When orthorhombic MnSmSi₂ (space group Cmcm, orthorhombic) is calculated with r2SCAN (remark: 4f levels left out), the theoretical energy band gap is 0.00 eV.

When CrVO4-type VInO₄ is calculated with DD-RSH-CAM with spin-orbit coupling, the theoretical energy band gap is 6.37 eV.

We ran HSEsol on rhombohedral K₃SbSe₄ (space group R3c, rhombohedral) and found that its theoretical energy band gap is 2.47 eV.

We ran DD-r²SCANH with spin-orbit coupling on orthorhombic AlCdSbTe (space group Pmn2₁, orthorhombic) and found that its theoretical energy band gap is 1.88 eV.

We ran HSE06 on arsenopyrite-type RuSbTe and found that its theoretical energy band gap is 1.09 eV. When it is measured, the band gap is 0.5 eV.

When monoclinic GaBa₄I₃ (space group P2/c, monoclinic) is calculated with HSE06, the theoretical energy band gap is 0.00 eV.

When rhombohedral Sc₂N (space group R-3m, rhombohedral) is calculated with r2SCAN, the theoretical energy band gap is 0.00 eV.

When CdGaSbTe (space group Pmn21) is calculated with r2SCAN, the theoretical energy band gap is 0.63 eV.

When orthorhombic Pd₃Cs₂Se₄ (space group Fmmm, orthorhombic) is calculated with HSE06, the theoretical energy band gap is 1.81 eV.

When BeAs2 (space group I4122) is calculated with HSE06, the theoretical energy band gap is 1.61 eV.

When tetragonal Ba₂S₃ (space group I4₁md, tetragonal) is calculated with HSE06, the theoretical energy band gap is 2.58 eV.

When monoclinic RhAgS₂ (space group P2₁/m, monoclinic) is calculated with HSE06, the theoretical energy band gap is 1.64 eV.

We ran HSE06 on CsCuZrS3 (space group Cmcm) and found that its theoretical energy band gap is 1.52 eV. When it is measured, the band gap is 1.42 eV (diffuse reflectance).

We ran r2SCAN on Li2HfN2 (space group P-3m1) and found that its theoretical energy band gap is 2.27 eV.

We ran G0W0 with spin-orbit coupling on rhombohedral ZnCdTeS (space group R3m, rhombohedral) and found that its theoretical energy band gap is 1.57 eV.

When tetragonal Al₂Au₂Sr (space group P4/nmm, tetragonal) is calculated with r2SCAN, the theoretical energy band gap is 0.00 eV.

We ran HSE06 on tetragonal Cu₂AgSbS₄ (space group I-42m, tetragonal) and found that its theoretical energy band gap is 0.97 eV.

We ran r²SCAN+rVV10 on melilite-type Be₂Nd₂SiO₇ (remark: 4f levels left out) and found that its theoretical energy band gap is 5.57 eV.

When tetragonal HgMgTe₂ (space group I-42d, tetragonal) (start: HSE06) is calculated with GW (G₀W₀@HSE06), the theoretical energy band gap is 1.96 eV.

We ran HSE06 on Ba2GeAs2 (space group P21/c) and found that its theoretical energy band gap is 0.92 eV.

When monoclinic Al₄CdO₇ (space group C2/c, monoclinic) is calculated with DD-r²SCANH with spin-orbit coupling, the theoretical energy band gap is 7.06 eV.

We ran HSE06 on orthorhombic InMgAgSe₃ (space group C222₁, orthorhombic) and found that its theoretical energy band gap is 1.68 eV.

We ran r2SCAN on TaW2 (space group I4/mmm) and found that its theoretical energy band gap is 0.00 eV.

We ran HSE06 on monoclinic Sn₂Ca₃N₂ (space group P2₁/m, monoclinic) and found that its theoretical energy band gap is 0.00 eV.

When trigonal Zr₃HfC₂ (space group P-3m1, trigonal) is calculated with r2SCAN, the theoretical energy band gap is 0.00 eV.

When zircon-type VLuO₄ is calculated with r²SCANh, the theoretical energy band gap is 4.25 eV. In the lab, it shows a band gap of 3.76 eV (optical absorption).

When trigonal ScY₂N₃ (space group P-3m1, trigonal) is calculated with G0W0 with spin-orbit coupling, the theoretical energy band gap is 1.08 eV.

We ran HSE06 on tetragonal MgAg₂GeTe₄ (space group I-4, tetragonal) and found that its theoretical energy band gap is 1.12 eV.

We ran HSE06 on monoclinic Al₃YN₄ (space group Cm, monoclinic) and found that its theoretical energy band gap is 3.72 eV.

When monoclinic AgSrO₂ (space group C2/m, monoclinic) is calculated with HSE06, the theoretical energy band gap is 1.90 eV.

We ran HSE06 on rhombohedral Ga₂PbI₆ (space group R3, rhombohedral) and found that its theoretical energy band gap is 3.02 eV.

When hexagonal RhHfGe (space group P-62m, hexagonal) is calculated with r2SCAN, the theoretical energy band gap is 0.00 eV.